Calculated properties

Calculations on K₆FeO₄ in P6₃mc with PBE+U yield an a-axis length of 9.131 Å and a c lattice constant of 6.546 Å. Calculations on CaTa₂O₆ in P4₂/mnm with DFT-PBE yield a calculated band gap E_g of 2.72 eV. Measurements on CaTa2O6 (phase not stated) find a band gap of 4.0 eV. Calculations on TaNb₂CN₂ in Imm2 (-1.5% biaxial strain in the (001) plane) with MACE-MPA-0 (machine-learned potential) yield an E_strained − E_unstrained of 7.178 meV atom⁻¹ and an avg. in-plane stress (+ = tension) of -7.034 GPa. With optB88-vdW, we obtain for CaBGeN in P4/nmm an average volume per atom of 14.5 A^3/atom. With DFT-PBE, we obtain for NbMoN2 in P-3m1 (-3% uniaxial strain along [0001]) a D(E) averaged from about 0.2 eV below to about 0.2 eV above E_F of 0.382 states/eV per atom. Calculations on PtCoAl₂ in Fm3̄m with SevenNet-0 (machine-learned potential) (remark: without LO-TO splitting) yield a maximum zone-center phonon frequency (no LO-TO splitting) of 246 cm^-1. With MACE-MPA-0 (machine-learned potential), we obtain for a sheet of GaTe (+1.2% biaxial strain in its plane) an E_strained − E_unstrained of 2.242 meV atom⁻¹ and a mean in-plane 2D stress (positive = tensile) of 0.783 N/m. With DFT-PBE, we obtain for FeB-type TiSi in Pnma (at 6 GPa) an average volume per atom of 14.3 A^3/atom. Calculations on ZrO₂ in Pbcn (+2.25% shear strain between [100] and [001]) with DFT-PBEsol yield a mean distance to the closest neighbouring atom of 2.073 Å, a minimum first-shell distance around Zr of 2.028 Å and a first-shell Zr bond distance (max.) of 2.183 Å. Calculations on CsLiWO₄ in I4̄ with DFT-r2SCAN yield a calculated band gap E_g of 5.31 eV. Calculations on MoReS4 in P-3m1 (at 1 GPa) with DFT (LDA) yield a D(E) averaged from about 0.4 eV below to about 0.4 eV above E_F of 0.428 states/eV per atom. Calculations on HfPtS₄ in P2/m (+1% biaxial strain in the (100) plane) with PBE+D3(BJ) yield an E_strained − E_unstrained of 1.634 meV atom⁻¹ and an avg. in-plane stress (+ = tension) of 1.430 GPa. With DFT-PBEsol, we obtain for TiTaNb₂Co₈ in R3m (+1.5% biaxial strain in the (0001) plane) an average volume per atom of 12.3 A^3/atom. With DFT (LDA), we obtain for CoPtNi₂Si₄ in Pm (-1.2% biaxial strain in the (001) plane) a D(E) averaged from about 0.2 eV below to about 0.2 eV above E_F of 0.262 states/eV per atom, an E_strained − E_unstrained of 3.968 meV atom⁻¹ and an avg. in-plane stress (+ = tension) of -4.348 GPa. With PET-OMat-S (machine-learned potential), we obtain for CaSc2Si2O8 in P-3c1 (-2.4% biaxial strain in the (0001) plane, other dimensions held) an E_strained − E_unstrained of 10.53 meV atom⁻¹ and an avg. in-plane stress (+ = tension) of -4.932 GPa. Calculations on HgZn₅Se₆ in Pm with HSE06@PBE yield a calculated lowest direct bandgap of 1.600 eV. With DFT-PBE, we obtain for orthorhombic ZnSiN₂ an a-axis length of 5.290 Å, a unit-cell edge length b of 6.312 Å, a c lattice constant of 5.077 Å, a crystallographic density D_x of 4.760 g/cm³ and a mean distance to the closest neighbouring atom of 1.831 Å. As measured, ZnSiN2 (Pna21) has a = 5.246, b = 6.28, c = 5.022 Å (powder XRD, on the paper's own axes). Calculations on Sc₃Ta₃Al₂N₂ in Amm2 with DFT-PBEsol yield an a-axis length of 8.614 Å, a unit-cell edge length b of 3.230 Å, a c lattice constant of 11.00 Å, a crystallographic density D_x of 8.241 g/cm³, a mean distance to the closest neighbouring atom of 2.289 Å and a minimum first-shell distance around N of 2.148 Å. With GLLB-SC, we obtain for Ti₂GeO₆ in C222 (+1.2% uniaxial strain along [100]) a calculated lowest direct bandgap of 6.303 eV. Calculations on ordered W₀.₅Mo₀.₅S₂ in P6̄m2 (-1% uniaxial strain along [11-20]) with PBE+D3(BJ) yield a mean strain normal to the load axis of 0.172 %. Calculations on Co5AgSn2 in Amm2 (at 5 GPa) with DFT-PBEsol (remark: doubtful) yield a magnetization M of 0.53 μB per atom. Calculations on orthorhombic KCNS with LAK (remark: doubtful) yield a hole effective mass (harmonic mean over directions) of 1.461 mₑ. Calculations on cubic PbTiO₃ in Pm3̄m with MS2 yield a calculated band gap E_g of 1.85 eV. Calculations on HgCdSTe in P4̄m2 with DFT-r2SCAN yield an average volume per atom of 30.3 A^3/atom. Calculations on anti-NiAs-type NbN with DFT-PBE yield a D(E) averaged from about 0.2 eV below to about 0.2 eV above E_F of 0.213 states/eV per atom and a mean carrier speed at the Fermi energy of 4.313 10⁵ m/s. With vdW-DF-C09, we obtain for a two-dimensional (2D) nanosheet of MoSSe (remark: doubtful) an ionisation energy of 5.64 eV. Calculations on Li₂TaSbO₆ in R3 with MACE-MPA-0 (machine-learned potential) yield an elastic constant C44 of 109.5 GPa, a Poisson's ratio from the Hill-averaged bulk and shear moduli of 0.199, a polycrystalline longitudinal elastic wave velocity v_l of 6.252 km s⁻¹, a transverse sound velocity v_t of the polycrystalline aggregate of 3.834 km s⁻¹ and a Θ_D (elastic) of 569.3 K. Calculations on a sheet of BiCl3 with DFT-HSE06 yield a calculated band gap E_g of 4.32 eV. Calculations on B6N5P in P-62m (at 4.5 GPa) with rev-vdW-DF2 yield a calculated lowest direct bandgap of 0.592 eV. With DFT-PBEsol, we obtain for ordered CdS₀.₅Se₀.₅ in R3m a K_0 of 57 GPa. With SevenNet-0 (machine-learned potential), we obtain for rock-salt SnS in Fm-3m a K_0 of 53 GPa. In the lab, SnS (Pnma) shows a bulk modulus of 36.6 GPa (synchrotron powder XRD under pressure). Calculations on Mg₅Zn₂O₇ in R3̄m (-1.5% uniaxial strain along [11-20]) with rigid-ion Morse (force field) yield an average volume per atom of 9.3 A^3/atom.